Computed values

Compound & Space group & System & Functional & Remark & Result & measured \\
\hline
tetragonal Ag3Cu5 & I4/mmm & - & LDA & - & atomic volume 13.0 A^3/atom & - \\
rock salt BaSe & - & (110) face, 6.9 Å thin film & r2SCAN & - & theoretical direct band gap 1.448 eV & bulk BaSe (NaCl structure, Fm-3m): smallest direct gap = 3.66 eV (2 K, at X) \\
GeSiO4 & Cmmm & (010) surface, 6.1 Å film & PBE+D3(BJ) & - & E_vac − E_CBM 5.38 eV & - \\
orthorhombic Ti2ZrBa3O9 & Amm2 & P atom occupying an O lattice site (P_{O}) (next to 2 Ti), dopant: P, 11.1% & HSE06 & doubtful & theoretical widest DOS gap near the Fermi level E_F 1.906 eV; total magnetic moment per cell 0.000 μB; maximum local spin moment 0.000 μB & - \\
TiSn2SiO8 & P3m1 & - & MACE-MPA-0 (machine-learned potential) & - & heat of formation -2.21 eV/atom & - \\
rhombohedral GeSb2SeTe3 & R3m & 2D sheet, thickness 1 layer & LDA & - & heat of formation -0.08 eV/atom & - \\
orthorhombic TiZrHf2N4Br4 & Fmm2 & 2D sheet, 2 monolayers & r2SCAN+D3(BJ) & - & hole eff. mass (directional harmonic avg.) 0.395 m_0 & - \\
cubic YB6 & Pm-3m & - & r2SCAN & - & density of states within about 0.4 eV of the Fermi energy 0.117 states/eV per atom & - \\
orthorhombic SnGe3 & Fmm2 & - & revPBE & - & density of states within about 0.4 eV of the Fermi energy 0.088 states/eV per atom & - \\
orthorhombic Sn2AuCu5 & Amm2 & neutral Au vacancy defect (Vac_{Au}), calculated in a cell of 32 atoms & r2SCAN+SOC & - & density of states within about 0.4 eV of the Fermi energy 0.278 states/eV per atom & - \\
2H-SnS2 & P-3m1 & sheet, 4 layers & HSE06@PBE & - & theoretical direct band gap 2.584 eV & bulk SnS2 (P-3m1): smallest direct gap = 2.88 eV (optical measurement) \\
hexagonal PbBr2 & P63mc & neutral Pb vacancy defect (Vac_{Pb}), bromine-rich, 24 atoms/cell & rev-vdW-DF2 & - & E_f 0.72 eV & - \\
orthorhombic Cd2SeTe & Pmn21 & - & PBE0@PBE & - & theoretical direct band gap 1.746 eV & - \\
InGaAlAs3 & Cm & Pb substituting for Ga (site 2 of 2), 1 in 6 & PBE & doubtful: it includes the strain energy of another functional's geometry & ΔE_sub 1.51 eV & - \\
trigonal MoWS2Se2 & P3m1 & neutral Se-on-W antisite (Se_{W}), relative to the pure elements, supercell of 24 atoms & PBE+D3(BJ) & - & E_f 5.49 eV & - \\
NiAgIn3 & P3m1 & - & PBEsol & doubtful: it includes the strain energy of another functional's geometry & heat of formation -0.07 eV/atom & - \\
monoclinic Zr2S2SeTe & Pm & - & r2SCAN+D3(BJ)-ATM & - & heat of formation -1.59 eV/atom & - \\
GeSi2C2Sn & Cm & (010) surface, 5.2 Å film & PBE & - & work function Φ 4.93 eV & - \\
trigonal SiGe & P3m1 & neutral Ge-on-Si antisite (Ge_{Si}) (site 2 of 4), germanium-rich, 32 atoms/cell & MS2 & doubtful: it includes the strain energy of another functional's geometry & E_f 0.08 eV & - \\
orthorhombic PdCo3 & Imm2 & (100) face, 3.9 Å thin film & PBEsol & - & mean nearest-neighbor separation 2.347 Å; height difference between the highest and lowest nuclei in the film 2.823 Å; shortest nearest-neighbor distance 2.220 Å & - \\
α-SnO & P4/nmm & N atom occupying an O lattice site (N_{O}), dopant: N, 12.5% & r2SCAN+D3(BJ) & - & density of states within about 0.4 eV of the Fermi energy 0.102 states/eV per atom & - \\
trigonal Ge2Si3C5 & P3m1 & neutral C-on-Ge antisite (C_{Ge}) (site 1 of 2), calculated in a cell of 40 atoms & HSE06 & - & theoretical widest DOS gap near the Fermi level E_F 2.492 eV; theoretical E_LUMO − E_HOMO 2.492 eV & - \\
monoclinic ZrHf5N6 & P2/m & - & PBEsol & - & unit-cell parameter a 5.515 Å; unit-cell edge length b 3.180 Å; length of lattice vector c 7.801 Å & - \\
rhombohedral InTe & R3m & 2D sheet, thickness 1 layer & PBE+D3(BJ) & - & valence band maximum below the vacuum level 5.47 eV & - \\